With DFT-LDA, we obtain for HfS4Sn (space group #12) (remark: doubtful) a near-Fermi-level density of states (DOS, window half-width ≈ 0.2 eV) of 0.109 states/eV per atom. Calculations on ordered Ga0.5Al0.5P (space group #160) with DFT (PBE) yield an a of 3.893 Å, a c lattice constant of 19.07 Å, a density ρ of 3.157 g/cm³, an avg. NN distance rNN of 2.382 Å and a min. internuclear distance of 2.381 Å. Calculations on GeSiW(100) (space group #107) (film 6.5 angstroms in thickness) with DFT (PBE) yield a γ_surf of 2.3 J/m². Calculations on Li4RhH4 (space group I4/m) with DFT (PBEsol) yield an a of 6.252 Å and a c lattice constant of 4.068 Å. Experimentally, it has a = 6.36 Å (single crystal, single-crystal X-ray precession photographs). With revPBE, we obtain for Co9Ir2Rh (space group #189) (remark: doubtful: it includes the strain energy of another functional's geometry) a mixing energy relative to IrCo3 and RhCo3 in the P-6m2 structure of -2.402 meV/atom. Calculations on AlB2-type CaGa2(11-20) (space group #191) (film 6.5 angstroms in thickness) with DFT (PBEsol) yield a computed electronic band gap of 0.0 eV. Calculations on Ge2Si2TaTi(100) (space group #5) (film 8.5 angstroms in thickness) with r2SCAN meta-GGA yield an avg. NN distance rNN of 2.531 Å, a vertical distance between the film's topmost and bottommost nuclei of 6.854 Å and a min. internuclear distance of 2.381 Å. With HSE06@PBE, we obtain for B1 MgO(110) (film 9.0 angstroms in thickness) a computed electronic band gap of 3.6 eV. Experiment gives bulk MgO (rock-salt, Fm-3m) a band gap of 7.8 eV (approximate). Calculations on LiZn3(0001) (space group #194) (film 4.4 angstroms in thickness) with DFT (PBEsol) yield a near-Fermi-level density of states (DOS, window half-width ≈ 0.2 eV) of 0.421 states/eV per atom. Calculations on Pd4Se(001) (space group #114) (film 5.6 angstroms in thickness) with r²SCAN+rVV10 yield a near-Fermi-level density of states (DOS, window half-width ≈ 0.2 eV) of 0.788 states/eV per atom. With DFT (PBEsol), we obtain for GePdPtSi(010) (space group #26) (film 18.3 angstroms in thickness) a near-Fermi-level density of states (DOS, window half-width ≈ 0.2 eV) of 0.326 states/eV per atom. With AM05, we obtain for La2O6ScY (space group #146) a formation energy of -3.5 eV per atom. Calculations on β-AuTi3 (space group #223) with DFT-LDA yield a near-Fermi-level density of states (DOS, window half-width ≈ 0.4 eV) of 1.044 states/eV per atom. With DFT (PBEsol), we obtain for a neutral Si vacancy in B20 MnSi (space group P213) (32-atom cell, Mn-rich) a formation enthalpy of 2.4 eV. Calculations on Pd2Pt(001) (space group #139) (film 5.9 angstroms in thickness) with DFT (PBEsol) yield an E_vac − EF of 5.2 eV. With DFT-LDA, we obtain for ordered GaTe0.5Se0.5 (space group #186) an electron effective mass of 0.11 m₀. Calculations on SiTi (space group #65) with SevenNet-l3i5 (machine-learned potential) yield a volume per atom of 15 Å³ per atom. Calculations on BaSSe (space group #9) with r2SCAN meta-GGA (remark: doubtful: it includes the strain energy of another functional's geometry) yield a formation energy of -1.6 eV per atom. With PBE0@PBE, we obtain for a sheet of InGa7Se8 an ionization potential (IP) of 6.7 eV. Calculations on Fe substituting for Ru in Ru2ZnSi (space group P4/mmm) (25% Fe) with PW91 yield a near-Fermi-level density of states (DOS, window half-width ≈ 0.4 eV) of 0.762 states/eV per atom, a spin polarization ratio near the Fermi energy of -40.44 %, a total magnetic moment per cell of 1.764 μB and a maximum atom-resolved spin moment of 1.384 μB. Calculations on N6NbTi5(100) (space group #12) (film 9.0 angstroms in thickness) with DFT (PBE) yield a near-Fermi-level density of states (DOS, window half-width ≈ 0.2 eV) of 0.435 states/eV per atom. With PBE+D3(BJ), we obtain for the neutral V_Te defect (site 2 of 6) in Bi2SbScTe6 (space group #8) (30-atom supercell) an average outward relaxation of the first-neighbor shell around the defect of -0.153 Å and a largest displacement of a host atom of 0.346 Å. Calculations on a two-dimensional crystal of ordered MoS1.5Se0.5 (space group #12) (1 ML) with PBE+D3(BJ) yield an electron effective mass of 0.54 m₀. Calculations on V substituting for Mo in WMoS4 (space group P-6m2) (11.1% V) with PBE+D3(BJ) yield an a of 3.155 Å, a c lattice constant of 12.01 Å, an average bond length at the dopant site (6 nearest neighbors) of 2.345 Å and a change in cell volume per atom of -0.676 %.